Simulation summary

| formula | space group | case | functional | remark | result | observed |
|---|---|---|---|---|---|---|
| TiCoCu | P4/nmm | - | EAM (force field) | doubtful: it relaxed to a cell whose proportions differ from the given one's by over 8% | minimum optical phonon frequency ω_min at the Γ point (imaginary modes negative) 120.6 cm⁻¹ | - |
| BaSrO4 | C2/m | at 12 GPa | HSE | - | calculated energy gap 4.13 eV | - |
| ZrGe₂ | P6₂22 | - | rSCAN | - | N(E) within ~0.2 eV of EF 0.378 states/eV per atom | - |
| SrCdCu₂As₂ | P-3m1 | - | PET-MAD-S 1.6 (machine-learned potential) | - | ΔHf -0.48 eV atom⁻¹ | - |
| Ag₂ScAlO₄ | R-3m | - | r²SCAN | - | ΔHf -2.31 eV atom⁻¹ | - |
| Ru₃Pd₃Al₅In | Cmm2 | - | AM05 | doubtful: it includes the strain energy of another functional's geometry | ΔHf -0.72 eV atom⁻¹ | - |
| Ti₂NiF₉ | P-3m1 | - | GGA-PBEsol | - | G_Hill 16.49 GPa; Young's modulus E in the Hill approximation 46.55 GPa; elastic constant C11 117.1 GPa; elastic constant C12 71.55 GPa; elastic constant C13 73.97 GPa; elastic constant C33 112.3 GPa | - |
| Ir₂Rh₃Ag | P3m1 | uniaxial [0001] strain of -1.5% | SCAN+rVV10 | - | volume per atom 14.0 Å³/atom | - |
| tetragonal ZnV₂O₄ | - | - | WC | - | N(E) within ~0.4 eV of EF 0.612 states/eV per atom; largest atomic spin magnetic moment 1.506 μB | ordered moment 0.65 μB (for V, 1.8 K, neutron powder diffraction) |
| ordered Ge₁.₂₅Si₁.₇₅C | Pm | - | PBEsol+D3(BJ) | doubtful: it includes the strain energy of another functional's geometry | ΔHf 0.32 eV atom⁻¹ | - |
| MgTi2O4 | Fd-3m | +1.2% uniaxial strain along [111] | r²SCAN | - | N(E) within ~0.4 eV of EF 0.593 states/eV per atom; strain energy Es 0.814 meV atom⁻¹; axial stress under uniaxial loading (tensile positive) 2.237 GPa | - |
| CuHgAlSe₃ | Cm | - | SevenNet-l3i5 (machine-learned potential) | - | ΔHf -0.48 eV atom⁻¹ | - |
| KBiSeTe | R3m | - | vdW-DF3-opt2 | doubtful: it includes the strain energy of another functional's geometry | ΔHf -0.73 eV atom⁻¹ | - |
| PtNi₇ | Cmmm | - | TM | - | N(E) within ~0.2 eV of EF 1.363 states/eV per atom; spin polarization near the Fermi level -77.89 %; largest atomic spin magnetic moment 0.712 μB | - |
| Ni₃In₂Bi | P6/mmm | ordered P6/mmm structure with 33% unlike-atom pairs | MACE-MPA-0 (machine-learned potential) | doubtful: a label or description may not fit the structure that was computed | configurational energy (P-6m2 ordering taken as zero) 13.85 meV atom⁻¹ | - |
| InGa₂BN₄ | R3m | - | GGA-PBEsol | - | ΔHf -0.24 eV atom⁻¹ | - |
| Ba₂Pd₆GaAs | R-3m | - | GGA-PBEsol | - | N(E) within ~0.2 eV of EF 0.325 states/eV per atom; G_Hill 22.88 GPa; Young's modulus E in the Hill approximation 63.40 GPa; elastic constant C11 142.9 GPa; elastic constant C12 71.01 GPa; elastic constant C13 72.79 GPa | - |
| Ta₂O₅ | C2/m | +3% [001]/[010] shear strain | HSE | - | calculated energy gap 4.72 eV | unstrained Ta2O5 (phase not stated): band gap 3.9 eV |
| hexagonal diamond Sn | P63/mmc | - | LDA | - | volume per atom 33.6 Å³/atom | Sn (I41/amd): volume 27.06 Å³/atom (298 K, diffraction) |
| Hf₂CoCu₃Al₂ | P3m1 | uniaxial [11-20] strain of -1.6% | GAM | - | N(E) within ~0.2 eV of EF 0.571 states/eV per atom; strain energy Es 2.343 meV atom⁻¹; axial stress under uniaxial loading (tensile positive) -2.995 GPa | - |
| SnGeBi₄Te₈ | Cm | uniaxial [010] strain of +1.5% | HSE06@PBE | doubtful: the k-points may have missed a band edge, or a crossing of bands | calculated energy gap 0.30 eV | - |
| B₂Al₅As₄Bi₃ | R3m | - | r²SCAN | - | mass per unit volume 5.399 g cm⁻³; average nearest-neighbor distance ⟨dNN⟩ 2.431 Å; unit cell dimension a 4.047 Å; lattice parameter c 70.47 Å; average distance from the Bi site to its 4 nearest neighbors 2.557 Å | - |
| Zr₂NiS₄ | Cm | uniaxial strain ∥ [010]: -4.5%, transverse dimensions constant | r²SCAN | - | calculated energy gap 0.00 eV | - |
| RuCrAs₂ | Pmc2₁ | - | r²SCAN | - | calculated energy gap 0.00 eV | - |